First-principles data

Compound & Space group & System & expt. & Theory & Result \\
\hline
diamond-structure Pb & Fd-3m & - & Pb (Fm-3m): Poisson's ratio = 0.43 (isotropic), longitudinal speed of sound = 1.96 km/s (298 K, rolled); Pb (fcc, Fm-3m): transverse speed of sound = 710 m/s (293 K); Pb (phase not stated): Debye temperature = 88 K (14 to 573 K, calorimetric, heat capacity Debye fit) & DFT-PBE & elastic constant C$_{44}$ 12.86 GPa; ν$_{H}$ 0.345; polycrystalline longitudinal elastic wave velocity v$_{l}$ 2.184 km/s; shear sound speed (polycrystalline) 1.061 km/s; Debye temperature Θ$_{D}$ from the average sound velocity 100.9 K \\
Al2 C1 O1 V4 & P$\bar{3}$m1 & - & - & MACE-MPA-0 (machine-learned potential) & elastic constant C$_{44}$ 125.2 GPa \\
wurtzite SiC & - & initialized in the wurtzite phase & SiC (3C, F-43m): Debye temperature = 1200 K (300 K); SiC (phase not stated): Poisson's ratio = 0.16 (engineering ceramic), longitudinal speed of sound = 12.2 km/s (ceramic, average over several tests, plate impact tests), transverse speed of sound = 7485 m/s (ceramic); SiC (α, P63mc): Vickers hardness = 2400 kgf/mm² (pressureless-sintered dense commercial ceramic) & MEAM (force field) & elastic constant C$_{44}$ 104.0 GPa; ν$_{H}$ 0.238; Vickers hardness (empirical model) 21.96 GPa; polycrystalline longitudinal elastic wave velocity v$_{l}$ 11.47 km/s; shear sound speed (polycrystalline) 6.724 km/s; Debye temperature Θ$_{D}$ from the average sound velocity 1019 K \\
S1 Sb2 Te2 & R3m & - & - & PET-OMat-S+D3(BJ) (machine-learned potential) & elastic constant C$_{44}$ 20.74 GPa; ν$_{H}$ 0.182 \\
Cd1 Te3 Zn2 & P3m1 & - & - & Stillinger-Weber (force field) & elastic constant C$_{44}$ 16.99 GPa \\
B1 HfN & - & - & C44 = 150 GPa (295 K, neutron scattering), Poisson's ratio = 0.25 (cubic), Debye temperature = 421 K (calorimetric) & DFT-PBEsol & elastic constant C$_{44}$ 120.9 GPa; ν$_{H}$ 0.259; polycrystalline longitudinal elastic wave velocity v$_{l}$ 6.085 km/s; shear sound speed (polycrystalline) 3.471 km/s; Debye temperature Θ$_{D}$ from the average sound velocity 509.7 K \\
ScCdGe & P63mc & - & - & PET-OMAD-S (machine-learned potential) & elastic constant C$_{44}$ 47.62 GPa; ν$_{H}$ 0.372 \\
Ge1 N2 S1 Sr6 & P4/mmm & - & - & DFT-PBEsol & elastic constant C$_{44}$ 25.56 GPa \\